## AsCaRh (P$\bar{6}$m2)
HSE06 results
electronic DOS in a window of about ±0.2 eV centered on the Fermi energy: 0.521 states/eV per atom
avg. Fermi velocity v$_F$: 5.747 10⁵ m/s

## Al3PSb2 (Imm2)
PBEsol results
wavenumber of the lowest-lying optical phonon at the Brillouin zone centre (negative if imaginary): 61.86 cm⁻¹
κ$_l$,avg (300 K): 29.34 W/m-K
directionally averaged lattice thermal conductivity at room temperature without isotope scattering: 30.04 W/m-K

## ErTeF (P4/nmm)
SOGGA results
electronic DOS in a window of about ±0.2 eV centered on the Fermi energy: 2.704 states/eV per atom
spin polarization near the Fermi level: -82.77 %
highest spin moment of any atom: 2.535 μB

## alpha-CdP$_2$, -1% uniaxial deformation along [010]
r2SCAN50 results
computed smallest direct gap: 4.648 eV
observed: unstrained CdP2 (P43212): band gap = 2.02 eV (single crystal, 293 K)

## In$_4$IrPtSr$_2$ (Amm2), with the lattice vectors of Sr$_2$CoIrIn$_4$
PBEsol results
remark: without LO-TO splitting
ω$_{max}$(Γ): 165 cm⁻¹

## Cd$_3$Mg$_3$Se$_5$Te (P3m1), -2.4% uniaxial deformation along [0001]
PBEsol results
wavenumber of the lowest-lying optical phonon at the Brillouin zone centre (negative if imaginary): 20.94 cm⁻¹

## AuCl$_3$Rb$_4$ (Cmmm), with the lattice vectors of Rb$_4$AuBr$_3$
LDA results
computed bandgap energy: 3.2 eV

## RbCdBiBr3Cl3 (P1)
PET-OMAD-S (machine-learned potential) results
formation energy per atom: -1.2 eV atom⁻¹

## CN$_2$Zr$_3$ (Cm)
BLYP results
atomic volume: 13 Å^3/atom

## CsKTe (P4/nmm)
LDA results
hole conductivity effective mass (directional harmonic mean): 1.416 m_e

## BiIn$_2$SbTe$_4$ (P2/m)
r²SCAN results
a-axis lattice constant: 7.821 Å
lattice parameter b: 4.505 Å
length of lattice vector c: 7.902 Å
density ρ: 6.761 g/cm³
mean NN distance: 3.170 Å
angle β between the conventional lattice vectors a and c: 109.1 °

## WC-type BRu, (11$\bar{2}$0) plane strained biaxially by +2.4%
r²SCAN results
a-axis lattice constant: 2.899 Å
length of lattice vector c: 2.913 Å
density ρ: 8.934 g/cm³
mean NN distance: 2.199 Å
d$_{min}$(Ru–first shell): 2.199 Å
longest Ru–neighbour distance in the first coordination sphere: 2.223 Å
observed: unstrained BRu (WC type, P-6m2): a = 2.852, c = 2.855 Å